DFT results

DFT (r2SCAN) predicts that ReO3-type calcium zirconium hexafluoride has a magnetization M of 0.00 μB/atom. DFT (r2SCAN) gives PaPtSi (I4_1md) a formation energy from the elements of -1.04 eV atom⁻¹. r2SCAN+U gives CrTi2O6 (P4_2/mnm) a highest magnetic moment on any atom of 1.75 Bohr magnetons, a saturation magnetic polarisation Js of 0.26 T and an energy of the lowest non-ferromagnetic order relative to the ferromagnetic state of 2.4 meV per magnetic atom. DFT (r2SCAN) gives GdWB (P-62m) a density of 11.77 g/cc, a cohesive energy of 5.74 eV atom⁻¹ and an electronic density of states at the Fermi level N(EF) of 0.58 per eV per atom. DFT-PBE predicts that Hf3Nb2Ga3 (P6_3/mcm) has a theoretical energy gap of 0.00 eV. DFT (r2SCAN) predicts that Ac3NS3 (C2/m) has a density of 6.66 g/cc, an energy above the convex hull of competing phases of 109 meV per atom and a cohesive energy of 5.64 eV atom⁻¹. In the lab, Hg2GeTe4 (I-4) shows a band gap of 0.4 eV (polycrystal, Goldsmid-Sharp estimate from the measured Seebeck maximum). hybrid DFT (HSE06) predicts that Hg2GeTe4 (I-4) has a theoretical energy gap of 0.79 eV. r2SCAN+U fit to orders, Monte Carlo predicts that K3Cr4F12 (R-3) (transition: Curie) has a Curie temperature from energy mapping of 171 K. When LaF3 (P-3c1) is measured, the band gap is 9.7 eV. hybrid DFT (HSE06) gives LaF3 (P63/mmc) a theoretical energy gap of 9.52 eV. r2SCAN+U gives CaGdAlTiO6 (Pc) a density of 5.68 g/cc and an energy above the convex hull of competing phases of 5 meV per atom. hybrid DFT (HSE06) gives Mg2ZnN2 (R-3m) a magnetization M of 0.00 μB/atom. DFT (r2SCAN) gives Cu2MnFeS4 (I-42m) a magnetization M of 0.12 μB/atom.